Computed values

DFT-PBEsol gives monoclinic FePtGeSi (P2<sub>1</sub>) (remark: doubtful: it includes the strain energy of another functional's geometry) a formation energy of -0.33 eV atom⁻¹.
MACE-MPA-0 (machine-learned potential) predicts that tetragonal chromium niobium oxide (CrNbO<sub>4</sub>) (I-4m2) has a volume of 12.6 Å³/atom.
r²SCAN+D3(BJ) predicts that the (10-10) 4H-Ge surface (hydrogen-terminated film, 6.9 Å thick) has an ionization potential of 4.63 eV.
DFT (r2SCAN) predicts that the (010) surface of orthorhombic titanium silicide (TiSi) (Cmmm) (film thickness 8.2 Å) has a γ<sub>surf</sub> of 1.21 J/m².
Experimentally, undoped TiO2 (rutile, P42/mnm) has a band gap of 3.0 eV. DFT-PBE predicts that a neutral native O interstitial in rutile TiO<sub>2</sub> (24 atoms per supercell) has a theoretical largest energy gap near the Fermi level of 2.040 eV and a theoretical electronic gap between occupied and empty levels of 2.040 eV.
MACE-MPA-0 (machine-learned potential) gives the (100) surface of ScCuP2 (P4/nmm) (7.2 Å film) a γ<sub>surf</sub> of 1.20 J/m².
Experiment gives ZrO2 (phase not stated) a band gap of 5.83 eV. HSE06@PBE predicts that ferroelectric orthorhombic ZrO<sub>2</sub> has a theoretical VBM–CBM gap of 5.83 eV.
revPBE predicts that the (010) surface of AuSe (C2/m) (5.6 Å film) has an E<sub>vac</sub> − E<sub>F</sub> of 4.34 eV.
DFT (r2SCAN) predicts that the (010) surface of Li4Cl3Br (C2/m) (3.6 Å film) has an ionization potential of 7.17 eV.
r²SCAN+D3(BJ) predicts that a 2D slab of 2H ε-GaSe (1L nanosheet) (remark: doubtful: it includes the strain energy of another functional's geometry) has a formation energy of -0.64 eV atom⁻¹.
DFT (LDA) predicts that hexagonal Mn-Ir compound Mn<sub>3</sub>Ir (P6<sub>3</sub>/mmc) has a N(E) within ~0.2 eV of E<sub>F</sub> of 1.058 states/eV per atom.
DFT-PBE gives a substitutional Ni impurity at the Mn site in cubic KMnF<sub>3</sub> (substituted fraction x = 1/8) a theoretical largest energy gap near the Fermi level of 1.356 eV and a theoretical electronic gap between occupied and empty levels of 1.018 eV.
rev-vdW-DF2 predicts that monoclinic BiSbSeTe<sub>2</sub> (C2/m) has a volume of 31.9 Å³/atom.
DFT-PBE gives the (110) surface of TiCrN2 (P4/mmm) (8.4 Å film) a ⟨d<sub>NN</sub>⟩ of 2.041 angstrom, a vertical distance between the film's topmost and bottommost nuclei of 6.379 angstrom and a shortest interatomic distance of 1.953 angstrom.
DFT (r2SCAN) gives the (010) surface of WMo (Cmmm) (18.0 Å film) (remark: doubtful: it includes the strain energy of another functional's geometry) a γ<sub>surf</sub> of 3.20 J/m².
DFT-PBE predicts that a neutral B antisite on the Zn site in tetragonal Mg<sub>6</sub>Zn<sub>2</sub>BN (P4/mmm) (40-atom host supercell, chemical potentials taken from the elemental phases) (remark: doubtful) has an energy of formation of 1.83 eV.
DFT-PBE predicts that a neutral O vacancy (next to 3 Ga) in InGaZnO4 (R3m) (28-atom cell) has an average outward breathing displacement of the defect's nearest neighbours of -0.083 angstrom and a largest host-atom relaxation distance of 0.099 angstrom.
MACE-MPA-0 (machine-learned potential) gives Zr substituting for Hf in HfTiN2 (P4/mmm) (1 in 8) a substitution energy E<sub>sub</sub> of 0.37 eV.
DFT-PBEsol predicts that a neutral Al-on-Sb antisite (site 2 of 2) in Al2Ga2AsPSb2 (Pm) (32-atom cell, from the pure elements) (remark: doubtful: it includes the strain energy of another functional's geometry) has an energy of formation of 1.89 eV.
DFT (r2SCAN) predicts that the (001) surface of orthorhombic lanthanum titanium germanide (LaTiGe<sub>2</sub>) (Cmcm) (film thickness 10.4 Å) has a N(E) within ~0.2 eV of E<sub>F</sub> of 0.913 states/eV per atom.
DFT-PBE gives the (11-20) rhombohedral Sn<sub>2</sub>AsI surface (R-3m) (film thickness 4.2 Å) an E<sub>vac</sub> − E<sub>CBM</sub> of 3.61 eV.
As measured, Li3Sb (Fm-3m) has a smallest direct gap of 3.1 eV (film, optical). HSE06@PBE predicts that the (11-20) surface of Li3Sb (P63/mmc) (6.8 Å film) has a theoretical min. direct gap of 1.415 eV.
hybrid DFT (HSE06) gives rhombohedral BaScAlB<sub>2</sub>O<sub>7</sub> (R3) a theoretical VBM–CBM gap of 6.17 eV.
HSE06@PBE gives the (110) surface of Si2N2O (Cmc21) (9.4 Å film) a theoretical min. direct gap of 5.386 eV.
r²SCAN+D3(BJ) predicts that the (110) CuAu-type LiBi surface (film thickness 9.4 Å) (remark: doubtful: it includes the strain energy of another functional's geometry) has a γ<sub>surf</sub> of 0.58 J/m².
DFT-PBEsol predicts that the (110) tetragonal Rb<sub>4</sub>HCl<sub>3</sub> surface (P4/mmm) (film thickness 6.5 Å) has a γ<sub>surf</sub> of 0.11 J/m².
DFT-PBE gives hcp Pd (P6<sub>3</sub>/mmc) a N(E) within ~0.2 eV of E<sub>F</sub> of 2.425 states/eV per atom and an average band velocity magnitude at E<sub>F</sub> of 2.168 10⁵ m/s.
DFT-PBEsol predicts that the (100) orthorhombic PtSi surface (film thickness 5.6 Å) has a N(E) within ~0.2 eV of E<sub>F</sub> of 0.547 states/eV per atom.
DFT-PBE gives the (001) surface of MnP-type PdSi (Pnma) (9.1 Å film) an electronic density of states at the Fermi level N(E<sub>F</sub>) of 0.582 states/eV per atom.
DFT-PBEsol predicts that the (11-20) rhombohedral Al<sub>2</sub>PAs surface (R3m) (film thickness 3.9 Å) has a γ<sub>surf</sub> of 0.73 J/m².
DFT-PBEsol predicts that rhombohedral Cd<sub>3</sub>Hg<sub>2</sub>Se<sub>2</sub>Te<sub>3</sub> (R3m) has a bulk elastic modulus of 45 GPa.
DFT-PBE predicts that monoclinic Au-In-Sn compound AuInSn (C2/m) has a formation energy of -0.12 eV atom⁻¹.